Calculated properties

compound  symmetry  system  functional  cell volume per atom [Å³ per atom]  lab value
rubidium lithium zinc sulfide RbLiZnS<sub>2</sub>  C2/c, monoclinic  -  optB88-vdW  22.5  -
SnCo3Ge2  P6/mmm  -  hybrid DFT (HSE06)  14.1  -
Ta<sub>2</sub>Ru<sub>2</sub>PtCo<sub>3</sub> intermetallic  C2/m, monoclinic  -  OFR2  13.3  -
wurtzite BeO  P6<sub>3</sub>mc, hexagonal  -  vdW-DF3-opt2  7.0  volume = 6.90 Å³/atom (diffraction)
gallium oxide GaO  Imm2, orthorhombic  -0.5% [010] uniaxial strain  MACE-MPA-0 (machine-learned potential)  15.8  -
scandium indium aluminum nitride ScInAl<sub>2</sub>N<sub>4</sub>  P-4m2, tetragonal  (100) biaxial strain, ε = +2.4%  rSCAN  13.0  -
CoMgSb  F-43m  -  hybrid DFT (HSE06)  17.8  -
Cd2 Mg2 S1 Te3  Pmm2, orthorhombic  -  DFT (LDA)  30.5  -
ScIrGa<sub>2</sub> intermetallic  Cmcm, orthorhombic  -  PET-OMat-S (machine-learned potential)  17.1  -
titanium gallium nitride Ti<sub>2</sub>GaN  R-3m, rhombohedral  at a pressure of 5 GPa  hybrid DFT (HSE06)  12.5  -
La1 O6 Pb1 Sb1  P312, trigonal  at a pressure of 15 GPa  DFT (PBEsol)  13.3  -
Ca3MgCu2  P4/mmm  -  DFT (PBEsol)  24.2  -
zirconium titanium carbide ZrTi<sub>3</sub>C<sub>4</sub>  Pmmm, orthorhombic  -  HSEsol  10.6  -
Rb2YGaBr6  R-3  -  DFT (PBEsol)  35.7  -
stannite Cu₂ZnGeS₄  I4̄2m, no. 121  -  DFT (PBEsol)  18.2  -
alpha-Ga<sub>2</sub>O<sub>3</sub>  R-3c, rhombohedral  (10-10) biaxial strain, ε = -2.4%  DFT (PBEsol)  9.4  unstrained Ga2O3 (C2/m): volume = 10.44 Å³/atom (273 K, diffraction)
Al1 B1 N2  Pmn2<sub>1</sub>, orthorhombic  (001) biaxial strain, ε = -0.5%  DFT (r2SCAN)  8.0  -
Cl5 I1 In2 Pb1  P1, triclinic  -  DFT (PBEsol)  30.2  -
Ca<sub>2</sub>PtPd intermetallic  P4/mmm, tetragonal  -  SCAN  20.7  -
zinc gallium tin nitride ZnGa<sub>2</sub>SnN<sub>4</sub>  I-4, tetragonal  -  PET-OMAD-S (machine-learned potential)  12.3  -
MgZn4Se2Te3  I-4m2  +1.2% uniaxial strain along [001]  DFT (PBEsol)  26.5  -
C1 Si1 Ta2  Immm, orthorhombic  -  OFR2  14.5  -
Cu2 Hg1 S2 Sn1 Te2  Fmm2, orthorhombic  -  HISS  25.5  -
barium gold indium germanide BaAuInGe<sub>2</sub>  I4mm, tetragonal  -  HSEsol+SOC  23.7  -